First-principles data

When AlSiCN (P3m1) (at 4 GPa) is calculated with DFT-r2SCAN, the lowest optical phonon at the zone centre (negative if imaginary) is 258.3 cm⁻¹, the mean lattice thermal conductivity at 300 K is 341.9 W/(m K), the lattice thermal conductivity across the c axis at 300 K is 380.3 W/(m K), the lattice thermal conductivity along the c axis at 300 K is 265.2 W/(m K) and the mean lattice thermal conductivity at 300 K with a single isotope of each element is 353.7 W/(m K).
We ran DFT-PBEsol on Zn7MgS7Se (P3m1) and found that its volume is 20.0 Å³ per atom.
Measurements on LiO (P63/mmc) at ambient pressure find a volume of 8.37 Å³/atom (diffraction). We ran PET-OMat-S (machine-learned potential) on dilithium peroxide (P-62m) (at 6 GPa) and found that its volume is 7.8 Å³ per atom.
We ran DD-PBE0 on gallium orthoniobate (C2/m) ((001) biaxial strain, ε = +0.75%) and found that its calculated smallest direct gap is 5.994 eV.
We ran rSCAN on Ag4SrBaS4 (C2/m) (remark: doubtful: it includes the strain energy of another functional's geometry) and found that its energy of mixing from SrAg2S2 and BaAg2S2 in the P-3m1 structure is 6.439 meV/atom.
We ran DFT-HSE06 on Li3NaCl4 (Imm2) and found that its hole mass (harmonic mean over directions) is 1.190 m_e and its highest zone-centre vibration of the computed cell is 387.2 cm⁻¹.
When unstrained MgGeO3 (Pbca) is measured, the static permittivity is 6.8 (polycrystal, microwave dielectric measurement). When post-perovskite MgGeO3 (Cmcm) (-2% biaxial strain in the (010) plane) is calculated with DFT-r2SCAN, the static dielectric constant is 16.2.
We ran DFT (LDA) on WSSe (R3m) (+1.5% biaxial strain in the (0001) plane) and found that its volume is 18.5 Å³ per atom.
We ran DFT-PBEsol on Ni2YCa (P4/mmm) and found that its elastic constant C13 is 38.61 GPa, its elastic constant C33 is 117.5 GPa, its elastic constant C44 is 27.65 GPa, its Poisson's ratio (Hill average) is 0.285, its longitudinal speed of sound in a polycrystal is 4.443 km/s and its transverse speed of sound in a polycrystal is 2.436 km/s.
We ran DFT (LDA) on AlLaCN2O2 (P3m1) and found that its mean electronic relative permittivity is 4.666, its long-wavelength refractive index (mean over directions) is 2.160 and its birefringence (extraordinary less ordinary index) is 0.443.
When wurtzite AlN (P63mc) (+2.25% shear strain between [0001] and [1-100]) is calculated with r2SCAN+rVV10, the energy relative to the unstrained cell is 2.022 meV/atom and the shear stress is 2.785 GPa.
When wurtsalt ZrZnN2 ((0001) biaxial strain, ε = +3%) is calculated with DFT-HSE06, the calculated smallest direct gap is 3.569 eV.
When CdZnSrF6 (P312) ((0001) biaxial strain, ε = +1%) is calculated with DFT-HSE06, the calculated band gap is 6.46 eV.
We ran DFT-PBEsol on Nb5VMo2 (C2) and found that its calculated band gap is 0.00 eV.
We ran r2SCAN+rVV10 on TaFeF6 (Fm-3m) ([001] axis strained uniaxially by +2%) and found that its volume is 16.3 Å³ per atom.
We ran DFT (LDA) on MoTa2Si6 (C222) and found that its density of states within about 0.2 eV of the Fermi level is 0.316 states/eV per atom.
In experiments on InPO4 (Cmcm), the bulk modulus is 97 GPa (powder, synchrotron XRD in a diamond anvil cell). When InPO4 (I41/amd) is calculated with DFT-PBEsol, the bulk modulus is 150 GPa.
When K4H2ClBr (P2/m) (+3% biaxial strain in the (001) plane, other dimensions held) is calculated with DFT-r2SCAN (remark: without LO-TO splitting), the highest zone-center phonon frequency is 571 cm⁻¹.
We ran DFT-r2SCAN on Zn5SeTe4 (I-4m2) and found that its formation energy is -0.61 eV per atom.
We ran DFT-r2SCAN on gadolinium orthogallate (R3c) and found that its net magnetic moment is 1.40 μB per atom.
We ran PET-OMat-S (machine-learned potential) on SnGeSe4 (C2) ([100] axis strained uniaxially by -3%) and found that its lowest optical phonon at the zone centre (negative if imaginary) is 42.61 cm⁻¹.
We ran DFT-PBEsol on ScAsS2 (P1) and found that its lowest optical phonon at the zone centre (negative if imaginary) is 64.54 cm⁻¹.
When NiAuBi2 (P-3m1) (on the lattice of NiAuSn2) is calculated with OFR2 (remark: doubtful), the mean Fermi velocity is 7.644 10⁵ m/s.
We ran PET-OMat-S (machine-learned potential) on AcLi2NaP2 (P-3m1) and found that its volume is 20.3 Å³ per atom.